Calculated properties

Compound, Space group, Case, Theory, Remark, Result, experimental value
titanium nitride, -, -, revPBE, -, volume per atom 9.8 Å³ per atom, volume = 9.51 Å³/atom (diffraction)
Ge4C, Imma, -, GFN1-xTB (tight binding), -, volume per atom 19.5 Å³ per atom, -
ScCoO3, P4mm, at 3 GPa, DFT-r2SCAN, -, computed E_gap 0.00 eV, -
Mo2FeCo3Ga2, Pn-3m, -, DFT-PBE, -, volume per atom 12.8 Å³ per atom, -
Li2Zn2GaSb, Pm, -3.6% biaxial strain in the (001) plane, SevenNet-l3i5 (machine-learned potential), -, strain-induced change in total energy 12.33 meV per atom; mean biaxial stress (tension positive) -3.000 GPa, -
MoWS3Se, Pm, -, GFN1-xTB (tight binding), doubtful: it relaxed to a cell whose proportions differ from the given one's by over 8%, volume per atom 17.5 Å³ per atom, -
BaSrHf2O6, P4/mmm, -, DFT-PBE, doubtful, directionally averaged hole effective mass (harmonic mean) 1.268 m₀, -
ZrHf2TaSi8, C222, at the lattice parameters of ZrTi2TaSi8, WC, -, density of states N(E) averaged over approximately EF ± 0.4 eV 0.237 states/eV per atom, -